Calculated properties

| compound | space group | experiment | theory | theoretical band gap [eV] |
|---|---|---|---|---|
| tetragonal ZrAl2Si | I4/mmm | - | DFT (r2SCAN) | 0.00 |
| tetragonal W4Si8O27 | P4 | - | hybrid DFT (HSE06) | 1.75 |
| cubic calcium copper titanate | Im-3 | band gap = 1.6 eV (powder, optical absorption at room temperature) | r2SCAN+U | 1.90 |
| orthorhombic BeScAlO4 | Pnma | - | hybrid DFT (HSE06) | 5.44 |
| monoclinic SrBON | P2_1/c | - | hybrid DFT (HSE06) | 4.75 |
| HfZr2GeO8 | I-42m | - | hybrid DFT (HSE06) | 5.78 |
| monoclinic Na2Sr(O2)2 | C2/m | - | hybrid DFT (HSE06) | 4.37 |
| rhombohedral TlCd3TiTa3O14 | R-3m | - | DD-RSH-CAM with spin-orbit coupling | 3.42 |
| LiZn2InO4 | I4/mmm | - | DFT (r2SCAN) | 1.73 |
| BeSi3As2 | Cmc21 | - | HSE06 with spin-orbit coupling | 1.22 |
| rock-salt strontium polonide | - | - | hybrid DFT (HSE06) | 2.25 |
| tetragonal La3O4I | P4/mmm | - | DFT (r2SCAN) | 3.32 |
| monoclinic Mg2BeGa4Al2Te12 | C2 | - | hybrid DFT (HSE06) | 2.20 |
| tetragonal NaInTe2 | I4/mcm | - | hybrid DFT (HSE06) | 1.41 |
| Ti2Fe3Si | Immm | - | hybrid DFT (HSE06) | 0.95 |
| orthorhombic Cs3TaO4 | Pnma | - | hybrid DFT (HSE06) | 5.17 |